Formula; Symmetry; Case; Method; Remark; Result; observed
MgLi2SiSe4; I-42m; -; HSE06; -; calculated smallest direct gap 3.460 eV; -
Hf4PdZn; Cmmm, no. 65; -; BLYP; doubtful: it includes the strain energy of another functional's geometry; formation energy -0.36 eV/atom; -
NbGa3; I4/mmm; +1.6% uniaxial strain along [001]; HSE06; -; volume 15.9 Å³/atom; unstrained NbGa3 (I4/mmm): volume 15.65 Å³/atom (293 K, diffraction)
Cs2LiIrCl6; Fm-3m, no. 225; -; LDA; -; electron effective mass 0.75 m_e; -
Ti4GaSn; P-6m2, no. 187; -; HSE03; without LO-TO splitting; highest zone-center phonon 315 cm-1; -
BaSnSeO6; P312, no. 149; -; PBEsol; -; formation energy -1.63 eV/atom; -
PtCoO2 delafossite; -; at 15 GPa; vdW-DF3-opt2; -; volume 9.8 Å³/atom; -
ordered Si0.5Ge0.25Sn0.25; P3m1, no. 156; -; r2SCAN; -; density of states within about 0.2 eV of the Fermi level 0.070 states/eV per atom; -